RhInF₆ (#148) was studied in HSE06, where its elastic Debye temperature equals 323.3 K.
Within HLE17, Ti₂SnTe₆ (#12) is found to have a theoretical band gap of 0.0 eV.
Pd₂Ta (#63) (+0.8% biaxial strain parallel to (001)) was studied in r2SCAN (remark: doubtful), where its volume equals 16 Å³/atom. When unstrained Pd2Ta (Immm) is measured, the volume is 15.36 Å³/atom (diffraction).
Within r2SCAN, ZnRu₂Cr (#225) (10 GPa) is found to have a volume of 12 Å³/atom.
Mg₂B₂C (#12) was studied in HSEsol, where its theoretical band gap equals 0.0 eV.
Within LDA, CoMoTiHf (#99) is found to have a theoretical band gap of 0.0 eV.
Cd₄SSe₂Te (#123) was studied in HSE06 (remark: doubtful: it includes the strain energy of another functional's geometry), where its formation energy equals -0.5 eV/atom.
Within HSE06, In₃AlSr₂ (#8) is found to have a theoretical band gap of 0.0 eV.
Within PET-OMAD-S (machine-learned potential), TaTi₅ (#189) is found to have a formation energy of 0.0 eV/atom.
Sr₄GeTeI₂ (#10) (+3% [100] uniaxial strain, lateral dimensions fixed) was studied in HSE06, where its theoretical smallest direct gap equals 0.748 eV, its energy relative to the unstrained cell equals 4.644 meV/atom and its uniaxial stress, positive in tension equals 1.242 GPa.
TaCu₃Se₂STe (#8) was studied in r2SCAN, where its static dielectric constant equals 7.
SnHf₂N MAX phase (#194) was studied in r2SCAN, where its lowest optical phonon at the zone centre (negative if imaginary) equals 53.62 cm⁻¹.
Within r2SCAN, AgCuSO₄ (#82) is found to have a hole mass (harmonic mean over directions) of 2.477 m_e.
ScLuAsTe (#160) was studied in PET-OMat-S (machine-learned potential), where its bulk modulus equals 71 GPa.
GaPdHf (#187) was studied in PET-OMAD-S (machine-learned potential), where its volume equals 17 Å³/atom. Experiment gives GaPdHf (P-62c) a volume of 16.99 Å³/atom (293 K, diffraction).
Within PET-OMat-S (machine-learned potential), Ga₄In₂P₃Sb₃ (#156) is found to have a bulk modulus of 49 GPa.